Simulation summary

[MACE-MPA-0 (machine-learned potential)] PbHg2ZnTe4 (space group R3m, No. 160) (remark: without LO-TO splitting): highest optical phonon frequency at Γ = 153 cm⁻¹
[SevenNet-l3i5 (machine-learned potential)] Mg2Co2Sn (space group P4/mbm, No. 127) (remark: without LO-TO splitting): highest optical phonon frequency at Γ = 255 cm⁻¹
[PET-OMAD-S (machine-learned potential)] Cs2AgRhCl6 (space group Fm-3m, No. 225) (remark: without LO-TO splitting): highest optical phonon frequency at Γ = 300 cm⁻¹
[MACE-MPA-0 (machine-learned potential)] RbZn4P3 (space group R-3m, No. 166) (remark: without LO-TO splitting): highest optical phonon frequency at Γ = 314 cm⁻¹
[rVV10] C10H5ClF2As2OS (space group P-1, No. 2) (remark: without LO-TO splitting): highest optical phonon frequency at Γ = 3135 cm⁻¹
[DFT-r2SCAN] Hf4FeIr3 (space group I4/mmm, No. 139) (remark: doubtful; without LO-TO splitting): highest optical phonon frequency at Γ = 190 cm⁻¹
[SevenNet-l3i5 (machine-learned potential)] W2Mo5 (space group I4/mmm, No. 139) (remark: without LO-TO splitting): highest optical phonon frequency at Γ = 186 cm⁻¹
[r2SCAN+D3(BJ)] C28H18N2O2 (space group P2_1/c, No. 14), P = 1.5 GPa (remark: without LO-TO splitting): highest optical phonon frequency at Γ = 3536 cm⁻¹ [experiment: C28H18N2O2 (P21/c) at ambient pressure: highest zone-centre phonon 3376 cm⁻¹ (powder, infrared absorption in KBr)]